DFT results

[r2SCAN meta-GGA] Zr4Ir2Co (R-3m), at 16 GPa: cell length a = 4.464 angstrom, unit-cell edge length c = 21.62 angstrom, ρ = 10.79 g/cm³, mean nearest-neighbour distance = 2.704 angstrom, shortest Zr nearest-neighbour distance = 2.696 angstrom, longest Zr–neighbour distance in the first coordination sphere = 2.757 angstrom
[MS-B86bl] potassium astatide (Fm-3m): volume per atom = 53.8 Å^3/atom
[HSE06 hybrid DFT] Ta2Cu3 (I4/mmm) (remark: doubtful: it includes the strain energy of another functional's geometry): formation enthalpy = 0.19 eV per atom
[r2SCAN meta-GGA] Hf3VMoC5 (Cm): electronic DOS in a window of about ±0.2 eV centered on the Fermi energy = 0.301 states/eV per atom
[DFT-LDA] TaHf7N4 (P3m1) (remark: doubtful: it includes the strain energy of another functional's geometry): formation enthalpy = -1.46 eV per atom
[DFT (PBEsol)] Ga6AsSb5 (C222): formation enthalpy = -0.14 eV per atom
[HSE06+D3] C8H10N14O4 (P-1), +2% (001) biaxial strain: computed bandgap energy = 3.21 eV
[r2SCAN meta-GGA] Ru4CoNi3 (Imm2), at p = 5 GPa: magnetic moment = 0.19 μ_B/atom
[vdW-DF3-opt1] CBrN (P4/nmm), at p = 1 GPa: lowest zone-centre optic mode frequency (negative when imaginary) = 78.46 cm⁻¹
[HSE06 hybrid DFT] Cu4Ge2Se3S3 (Pm): electronic DOS in a window of about ±0.4 eV centered on the Fermi energy = 0.441 states/eV per atom
[HSE06 hybrid DFT] CsAgCdSe2 (I-4m2), lattice parameters set to CsAgCdTe2 values: photon energy at which the absorption coefficient reaches 10 μm⁻¹ = 2.967 eV, optical reflectivity at a wavelength of 589 nm = 16.61 %, real refractive index (589 nm) = 2.351, 589 nm extinction coefficient = 0.218, real refractive index (193 nm) = 2.235, 193 nm extinction coefficient = 1.169
[LAK] r-TiAl2, +1.5% (001) biaxial strain: electronic DOS in a window of about ±0.4 eV centered on the Fermi energy = 0.405 states/eV per atom
[r2SCAN meta-GGA] ordered ScZn2.5Hg0.5 (Amm2), lattice parameters set to Sc2Zn5In values: electronic DOS in a window of about ±0.2 eV centered on the Fermi energy = 0.461 states/eV per atom
[WC] La2AgGa (Fm-3m), on the lattice of La2AgSi: electronic DOS in a window of about ±0.2 eV centered on the Fermi energy = 1.115 states/eV per atom, avg. Fermi velocity v_F = 2.786 10⁵ m/s
[r2SCAN meta-GGA] cubic BaZrO3 (Pm-3m), -1% biaxial strain in the (110) plane: strain energy = 3.093 meV/atom, mean in-plane stress (negative in compression) = -3.392 GPa
[WC] La4Sc4Ge4CN (Cmmm): electronic DOS in a window of about ±0.4 eV centered on the Fermi energy = 0.508 states/eV per atom
[r2SCAN+D3(BJ)] AuCl3 (P21/c), +1.5% biaxial strain in the (001) plane: volume per atom = 26.3 Å^3/atom [measured: unstrained AuCl3 (P21/c): volume 26.81 Å³/atom (diffraction)]
[optPBE-vdW] Zr2Ir3CuSi4 (P-4m2), +2% (001) biaxial strain: computed bandgap energy = 0.00 eV
[HSE06 hybrid DFT] Mo5Cu (C2/m): electronic DOS in a window of about ±0.2 eV centered on the Fermi energy = 0.551 states/eV per atom
[DFT (PBEsol)] W2RuCo2Si4 (P3m1) (remark: without LO-TO splitting): highest optical phonon frequency at Γ = 395 cm⁻¹
[DFT-LDA] Mn2CrSe4 (P-42m), lattice parameters set to Cu2CrSe4 values (remark: doubtful): magnetic moment = 0.47 μ_B/atom
[r2SCAN meta-GGA] Hf2Zr5C3N4 (R3m), at p = 8 GPa: cell length a = 3.237 angstrom, unit-cell edge length c = 55.50 angstrom, ρ = 8.956 g/cm³, mean nearest-neighbour distance = 2.270 angstrom, shortest Zr nearest-neighbour distance = 2.264 angstrom, longest Zr–neighbour distance in the first coordination sphere = 2.339 angstrom
[HSE06 hybrid DFT] Sc2FeAl4Sn2 (I4/mmm): electronic DOS in a window of about ±0.2 eV centered on the Fermi energy = 0.232 states/eV per atom, Voigt–Reuss–Hill shear modulus = 46.81 GPa, modulus of elasticity (Hill average) = 119.9 GPa, C11 = 185.3 GPa, C12 = 43.38 GPa, C13 = 46.09 GPa
[r2SCAN meta-GGA] ordered Pb3Ge1.5Si2.5 (R3m): volume per atom = 29.0 Å^3/atom